Calculated properties

When Cd3Zn3Se5Te (space group Cm) is calculated with LDA, the computed width of the largest electronic gap close to EF is 0.468 eV and the computed energy gap between occupied and unoccupied states is 0.468 eV. When CuZn3InS5 (space group P1) is calculated with HSE06, the computed width of the largest electronic gap close to EF is 2.186 eV and the computed energy gap between occupied and unoccupied states is 2.186 eV. We ran HISS on Ag2Al2STe3 (space group C2) and found that its computed width of the largest electronic gap close to EF is 2.601 eV and its computed energy gap between occupied and unoccupied states is 2.601 eV. We ran vdW-DF2 on Cu(S)^× in KCuS (space group P63/mmc) (24-atom cell) and found that its computed width of the largest electronic gap close to EF is 0.305 eV and its computed energy gap between occupied and unoccupied states is 0.000 eV. When Ti substituting for Ag in chalcopyrite AgGaS2 (space group I-42d) (1 in 8) is calculated with GGA-PBEsol (remark: doubtful: the moment doesn't fit the electron count, so bands are partly filled on this k-mesh), the computed width of the largest electronic gap close to EF is 0.920 eV and the computed energy gap between occupied and unoccupied states is 0.000 eV. Experiment gives undoped AgGaS2 (chalcopyrite, I-42d) a band gap of 2.68 eV. We ran PBE0 on CaSn2O4 (space group Imma) and found that its computed width of the largest electronic gap close to EF is 3.020 eV and its computed energy gap between occupied and unoccupied states is 3.020 eV. When Ca(Sr) in Sr2SnO4 (space group Cmce) (1 in 8) is calculated with HSE06, the computed width of the largest electronic gap close to EF is 4.622 eV and the computed energy gap between occupied and unoccupied states is 4.622 eV. In experiments on undoped Sr2SnO4 (Cmce), the optical gap is 4.6 eV (roughly, at an unstated temperature, by optical absorption). We ran HSE06 on Rb4AuI2Cl (space group P2/m) and found that its computed width of the largest electronic gap close to EF is 3.897 eV and its computed energy gap between occupied and unoccupied states is 3.897 eV. When Cs2Ni3S4 (space group P63/mmc) is calculated with PBEsol+U, the computed width of the largest electronic gap close to EF is 1.553 eV and the computed energy gap between occupied and unoccupied states is 1.553 eV. When Hg substituting for Cd in Cd2Zn3O5 (space group R-3m) (1 in 8) is calculated with HSE06, the computed width of the largest electronic gap close to EF is 1.297 eV and the computed energy gap between occupied and unoccupied states is 1.297 eV. In experiments on Cd0.4Zn0.6O (alloy, wurtzite, P63mc), the optical gap is 2.95 eV (direct, electrodeposited polycrystalline film, optical transmission). We ran evGW0@r2SCAN on ReOCl4 (space group I4) and found that its computed width of the largest electronic gap close to EF is 2.441 eV and its computed energy gap between occupied and unoccupied states is 2.441 eV. When Cl substituting for F (next to 2 Li and 2 Mn) in Li2MnF5 (space group P-1) (1 in 20) is calculated with HSE06, the computed width of the largest electronic gap close to EF is 3.710 eV, the computed energy gap between occupied and unoccupied states is 3.710 eV, the M_tot per cell is 0.000 μ_B and the largest single-site spin moment (m_max) is 3.427 μ_B. When In substituting for Zr in SrZrO3 (space group Pnma) (1 in 8) is calculated with HSE06, the computed width of the largest electronic gap close to EF is 4.864 eV, the computed energy gap between occupied and unoccupied states is 0.000 eV, the M_tot per cell is 1 μ_B and the largest single-site spin moment (m_max) is 0.142 μ_B. When a neutral Hf vacancy in HfSn2S6 (space group P-3m1) (36-atom cell) is calculated with DD-PBE0 (remark: doubtful: the moment doesn't fit the electron count, so bands are partly filled on this k-mesh), the computed width of the largest electronic gap close to EF is 0.882 eV, the computed energy gap between occupied and unoccupied states is 0.000 eV, the M_tot per cell is 1.5 μ_B and the largest single-site spin moment (m_max) is 0.148 μ_B. When S substituting for As (next to 4 Ga) in InGa2P2As (space group Pmm2) (1 in 4) is calculated with HSE06, the computed width of the largest electronic gap close to EF is 1.287 eV and the computed energy gap between occupied and unoccupied states is 0.000 eV. When TiPtS2Se2 (space group Pm) is calculated with r²SCAN, the computed width of the largest electronic gap close to EF is 0.662 eV and the computed energy gap between occupied and unoccupied states is 0.662 eV.